1. Na4SeSO8 in F222: LDA volume 12.6 Å³ per atom
2. CoAl6 in No. 71: GGA-PBE volume 14.9 Å³ per atom
3. ZrHfO4 in No. 65: LDA volume 12.3 Å³ per atom
4. Ga3AlP3Sb in No. 8: AM05 volume 22.6 Å³ per atom
5. NaCl-type SnTe: r2SCAN+rVV10 volume 31.7 Å³ per atom; vs observed: volume = 31.55 Å³/atom (diffraction)
6. D019 Ti3Ga in No. 194: SevenNet-l3i5 (machine-learned potential) volume 16.3 Å³ per atom; vs observed: volume = 16.54 Å³/atom (diffraction)
7. ZrNb3B8 in No. 191: GGA-PBEsol volume 9.3 Å³ per atom
8. Bi2InGaO6 in No. 146: GGA-PBE volume 14.3 Å³ per atom
9. In3GaPSb3 in Amm2: MACE-MPA-0 (machine-learned potential) volume 32.3 Å³ per atom
10. NiAs-type NiBi: GGA-PBE volume 20.2 Å³ per atom
11. Hf2CO in No. 166: GGA-PBE volume 12.4 Å³ per atom
12. Se2S7 in No. 1: PBE+D3(BJ) (remark: doubtful) volume 23.4 Å³ per atom
13. PbB2C2 in I4/mcm: optB88-vdW volume 12.4 Å³ per atom
14. defect chalcopyrite CdIn2Se4: GGA-PBE volume 30.4 Å³ per atom
15. Sn2Ge3Se2Te3 in No. 8: SevenNet-l3i5 (machine-learned potential) volume 28.7 Å³ per atom
16. ferroelectric NaNO2: GGA-PBE volume 14.0 Å³ per atom; vs observed: volume = 13.83 Å³/atom (diffraction)